DFT results

formula, space group, method, volume [Å³ per atom], observed
Ti2Mn3NiC, P4/mmm, r2SCAN, 12, -
LiBa2Au, "Amm2, orthorhombic", r2SCAN, 37, -
BaHfTeSe2, Pnma, r2SCAN+rVV10, 30, -
Ra2BiNbO6, I4/m, r2SCAN, 16, -
stannite-type CZGeS, -, HSE06, 19, -
Y3Zn4Te, "R-3m, rhombohedral", r2SCAN, 22, -
LiMgIrGe, "F-43m, cubic", PBEsol, 14, -
BaPd2Sn, P63/mmc, r2SCAN, 26, -
Li2MgPb, "Fm-3m, cubic", r2SCAN, 19, volume = 19.49 Å³/atom (diffraction)
nitrogen(IV) oxide, "P6_3mc, hexagonal", r2SCAN+D4, 13, "NO2 (P21/c): volume = 13.54 Å³/atom (228 K, diffraction)"
K4Sc2Si2O9, "C2, monoclinic", r2SCAN, 18, -
yttrium indate, "P6_3cm, hexagonal", r2SCAN, 14, volume = 13.86 Å³/atom (diffraction)
TiMn2B4, "Immm, orthorhombic", r2SCAN, 8, -
Sr2Pd2In, "C2/c, monoclinic", r2SCAN, 26, volume = 25.54 Å³/atom (diffraction)
Y2RuRhB4, P21/m, PBE, 13, -
CaBe2N2, P-3m1, HSE06, 9, CaBe2N2 (I4/mcm): volume = 10.64 Å³/atom (diffraction)